When Na$_2$SrGeS$_4$ [R3c, no. 161] is calculated with RPBE, the ΔE$_f$ is -1.15 eV/atom.
We ran rev-vdW-DF2 on CoPt3 [Pm-3m] and found that its ΔE$_f$ is -0.05 eV/atom.
We ran SCAN on Cs2AgF4 [Cmce] and found that its ΔE$_f$ is -2.35 eV/atom.
We ran r2SCAN+rVV10 on V$_5$Ge$_3$ [I4/mcm, no. 140] and found that its ΔE$_f$ is -0.44 eV/atom. Experiment gives it a formation enthalpy of -331.8 kJ/mol (tetragonal, 298 K).
We ran r2SCAN+D4 on C15 ZrCo$_2$ [Fd-3m, no. 227] and found that its ΔE$_f$ is -0.21 eV/atom. As measured, it has a formation enthalpy of -107 kJ/mol (298 K, direct synthesis calorimetry).
When jeppeite (K$_2$Ti$_6$O$_{13}$) [C2/m, no. 12] is calculated with PBE+D3, the ΔE$_f$ is -2.96 eV/atom.
We ran revPBE+D3 on half-Heusler HfCoSb [F-43m] and found that its ΔE$_f$ is -0.75 eV/atom.
We ran BLYP on 6H-Ba$_3$ZnSb$_2$O$_9$ and found that its ΔE$_f$ is -2.05 eV/atom.
When half-Heusler MnNiSb [F-43m, no. 216] is calculated with DFT-PBE, the ΔE$_f$ is -0.18 eV/atom.
When K2NiF4-type Ba$_2$ZrS$_4$ is calculated with r2SCAN+D4, the ΔE$_f$ is -2.24 eV/atom.
When CsCl-type CsI [Pm-3m, no. 221] is calculated with PET-MAD (a learned potential that was trained on r2SCAN), at its own relaxed structure and not DFT's, the ΔE$_f$ is -1.79 eV/atom. As measured, it has a formation enthalpy of -337 kJ/mol, or -1.75 eV/atom (298 K).
We ran optB88-vdW on Hg$_3$AsS$_4$Br [P6$_3$mc, no. 186] and found that its ΔE$_f$ is -0.21 eV/atom.
We ran DFT-PBE on orthorhombic PdS$_2$ and found that its ΔE$_f$ is -0.29 eV/atom. Measurements on PdS2 (Pbca) find a formation enthalpy of -81 kJ/mol (298 K, thermochemical tables).
We ran HSE06+D3 on BaZnOS [Cmcm, no. 63] and found that its ΔE$_f$ is -2.04 eV/atom.
We ran BEEF-vdW, with its ensemble's spread on HfMo2 [Fd-3m] and found that its ΔE$_f$ is -0.15 eV/atom. In the lab, it shows a formation enthalpy of -19.2 kJ/mol (powder, high-temperature direct synthesis calorimetry).
When HoRh$_2$ [Fd-3m, no. 227] is calculated with B3LYP, the ΔE$_f$ is -0.95 eV/atom.
When TaCl$_5$ [C2/m, no. 12] is calculated with r2SCAN+D4, the ΔE$_f$ is -1.65 eV/atom. When it is measured, the formation enthalpy is -859 kJ/mol (monoclinic, 298 K).
We ran HSEsol on Ba$_3$Gd$_2$P$_4$S$_{16}$ [Pbcn, no. 60] and found that its ΔE$_f$ is -1.35 eV/atom.
We ran PBE+D3 on ZrSi2 [Cmcm] and found that its ΔE$_f$ is -0.77 eV/atom. Measurements on ZrSi2 (Cmcm) find a formation enthalpy of -159 kJ/mol (C49, 298 K).
When NiAs-type MnAs is calculated with OFR2, the ΔE$_f$ is -0.32 eV/atom. As measured, it has a formation enthalpy of -57 kJ/mol (hexagonal, 298 K).
We ran DFT-PBEsol on Ga$_4$SnS$_7$ [Pc, no. 7] and found that its ΔE$_f$ is -0.66 eV/atom.
When marcasite-type RuAs$_2$ [Pnnm, no. 58] is calculated with DFT-HSE06, the ΔE$_f$ is -0.59 eV/atom.
When Tl$_4$Ta$_2$S$_{11}$ [P-1, no. 2] is calculated with LAK, the ΔE$_f$ is -0.74 eV/atom.
We ran DFT-PBEsol on Ba3ThSe7 [Imm2] and found that its ΔE$_f$ is -1.66 eV/atom.
When cubic ZnSe is calculated with MACE-MPA-0 (a learned potential that was trained on PBE), at its own relaxed structure and not DFT's, the ΔE$_f$ is -0.73 eV/atom. When ZnSe (F-43m) is measured, the formation enthalpy is -170 kJ/mol, or -0.881 eV per atom (give or take 0.022, at room temperature, by oxide-melt solution calorimetry).
When zincochromite (ZnCr$_2$O$_4$) is calculated with revTPSS, the ΔE$_f$ is -1.91 eV/atom. Experiment gives it a formation enthalpy of -1550 kJ/mol (298 K, thermochemical tables).
When Mn2O3 [Pbca] is calculated with vdW-DF-cx, the ΔE$_f$ is -1.73 eV/atom. When it is measured, the formation enthalpy is -958 kJ/mol (orthorhombic).
We ran HSE06+D3 on Hg$_2$SO$_4$ [P2/c, no. 13] and found that its ΔE$_f$ is -1.02 eV/atom. As measured, it has a formation enthalpy of -740 kJ/mol (298.15 K, CODATA evaluation of measurements).
We ran DFT-HSE06 on zinc blende CdTe and found that its ΔE$_f$ is -0.59 eV/atom. As measured, CdTe (F-43m) has a formation enthalpy of -102.6 kJ/mol (298 K).
When tetragonal TlInSe2 [I4/mcm] is calculated with revTPSS, the ΔE$_f$ is -0.55 eV/atom.
When Cs$_2$HfF$_6$ [P-3m1, no. 164] is calculated with RPBE, the ΔE$_f$ is -3.37 eV/atom.
We ran DFT-r2SCAN on spinel Ag$_2$WO$_4$ and found that its ΔE$_f$ is -1.40 eV/atom. In the lab, Ag2WO4 (phase not stated) shows a formation enthalpy of -221.2 kcal/mol (298 K).